Calculated properties

layered lithium cobalt oxide (R-3m) by PBE → calculated smallest direct gap 1.058 eV
lithium zirconium nitride (P-3m1), under uniaxial strain of +2% in the [11-20] direction, other dimensions fixed by PBEsol → calculated smallest direct gap 2.393 eV
zinc selenide, uniaxial strain ∥ [001]: +1% by PBEsol → calculated smallest direct gap 1.205 eV [expt.: unstrained ZnSe (F-43m): band gap = 2.6 eV (0 K)]
MgO2Zn (P-4m2), +1.6% (100) biaxial strain by HSE06@PBE → calculated smallest direct gap 3.591 eV [expt.: MgO2Zn (alloy, P63mc): band gap = 4.5 eV (film)]
cuprite (cuprous oxide), +1% (001) biaxial strain by HSEsol → calculated smallest direct gap 2.022 eV [expt.: unstrained Cu2O (cuprite, Pn-3m): band gap = 2.2 eV]
cesium tellurium iodide (Fm-3m) by PBEsol → calculated smallest direct gap 1.518 eV
Al2BP3 (Imm2) by PBEsol+SOC → calculated smallest direct gap 0.963 eV
MgZn2O3 (I-4m2), +2% biaxial strain in the (100) plane, other dimensions held by PBEsol → calculated smallest direct gap 1.246 eV [expt.: MgZn2O3 (alloy, P63mc): band gap = 3.99 eV (film, optical transmission)]